crystal, space group, case, theory, remark, volume [Å³ per atom], lab value
LiNO3 (lithium nitrate), R-3c, +1% uniaxial deformation along [11-20], PBEsol+D3(BJ), -, 9, -
TiSiC2, P3m1, under biaxial strain of +0.8% in the (11-20) plane, LDA, -, 11, -
In2O3 (indium(III) oxide), C2/m, -, PBE, -, 14, In2O3 (R-3c): volume = 12.61 Å³/atom (diffraction)
RbCOF3 (rubidium trifluoromethoxide), P21/c, -, PBEsol, -, 16, -
spinel mercury chromium sulfide, -, -, r2SCAN, -, 19, -
InGaSeTe, Ima2, under biaxial strain of +0.75% in the (001) plane, PBE, -, 29, -
LaZrNO2, Pmma, -, MACE-MPA-0 (machine-learned potential), -, 15, -
Na2InCl3, P-3m1, -, PBEsol, -, 24, -
LiInPCl, P-6m2, -, SevenNet-0 (machine-learned potential), -, 28, -
WSiGeO6, P2, -, LDA, -, 16, -
In2AlP2As, P3m1, P = 1 GPa, PBE, -, 25, -
Fe7Co, P2/m, -, PBEsol, -, 11, -
CoPtCu, P3m1, -, PET-OMat-S (machine-learned potential), -, 13, -
HfNbSi2C4, P3m1, -0.75% uniaxial deformation along [0001], PET-MAD-S 1.6 (machine-learned potential), -, 13, -
PdCoSi, Pm, -, SevenNet-0 (machine-learned potential), -, 13, -
Li2GeTeO6, R3, -, PET-OMat-S (machine-learned potential), -, 10, -
ordered Zr0.25Ti0.75O2, Cm, under biaxial strain of +0.8% in the (100) plane, r2SCAN+D3(BJ)-ATM, -, 13, -
In4Al2N3As3, Pmm2, -, MACE-MPA-0 (machine-learned potential), doubtful: it relaxed to a cell whose proportions differ from the given one's by over 8%, 19, -
ordered Sn0.0625Ge0.0625Si0.875, P-42m, +4.5% uniaxial deformation along [001], PBEsol, -, 21, -
In4N2PAs, I-42m, -, PBEsol, -, 21, -
Re3B, Cmcm, at 9 GPa, PET-OMat-S (machine-learned potential), -, 12, Re3B (Cmcm) at ambient pressure: volume = 12.21 Å³/atom (diffraction)
Sn2TiNbO6, P4/mmm, -, PBEsol, -, 12, -
CsPbBr2Cl, P4/mmm, under biaxial strain of -0.8% in the (100) plane, WC, -, 39, -
MnCoW2O8, P2, -1.5% uniaxial deformation along [001], CHGNet 0.3.0 (machine-learned potential), -, 12, -